Calculated properties

At the AM05 level, Ir3 O8 Ru1 (#148) ((0001)-plane biaxial strain: -0.8%) shows a volume of 9 Å³ per atom. At the PBEsol+SOC level, bcc hafnium shows a density of states within about 0.2 eV of the Fermi level of 1.810 states/eV per atom and a mean Fermi velocity of 3.967 10⁵ m/s. According to DFT-LDA, Ca2AlTaO6 (I4/m) (-3% uniaxial strain along [100]) has an energy relative to the unstrained cell of 8.632 meV/atom and a uniaxial stress, positive in tension of -8.372 GPa. According to r2SCAN+rVV10, Ge1 O8 Si2 Sn1 (#5) has a volume of 14 Å³ per atom. At the PET-MAD-S 1.6 (machine-learned potential) level, Al7 As5 P2 (#160) ((0001)-plane biaxial strain: +1%) shows a volume of 23 Å³ per atom. Measurements on unstrained TiO2 (anatase, I41/amd) find a highest zone-centre phonon of 639 cm⁻¹ (powder, Raman). At the GGA-PBEsol level, anatase titanium dioxide (#141) (+3% biaxial strain parallel to (001), zero out-of-plane strain) (remark: without LO-TO splitting) shows a highest zone-center phonon of 544 cm⁻¹. Experiment gives unstrained Al1 Zr3 (Pm-3m) a band gap of 0 eV (a metal, no gap). According to GGA-PBE, Al1 Zr3 (#223) (constrained to the Nb<sub>3</sub>Al lattice) has a calculated band gap of 0.0 eV. Experiment gives ScNbO4 (monoclinic wolframite-type, P2/c) a band gap of 4.8 eV (powder, UV-vis diffuse reflectance). According to GW (G0W0 from PBE), scandium niobate (#115) has a calculated smallest direct gap of 3.255 eV. According to optB86b-vdW, N4 Nb2 Ti1 Zr1 (#160) ((0001)-plane biaxial strain: -2%) has a calculated band gap of 0.0 eV. At the GGA-PBEsol level, ordered PtGe<sub>0.25</sub>Si<sub>0.75</sub> (#6) shows a density of states within about 0.2 eV of the Fermi level of 0.231 states/eV per atom. According to GGA-PBE, Co1 Mo2 (#225) (P = 16 GPa) has a density of states within about 0.2 eV of the Fermi level of 1.160 states/eV per atom. According to LAK, hafnium nitride (#216) has a density of states within about 0.2 eV of the Fermi level of 0.289 states/eV per atom and a mean Fermi velocity of 8.015 10⁵ m/s.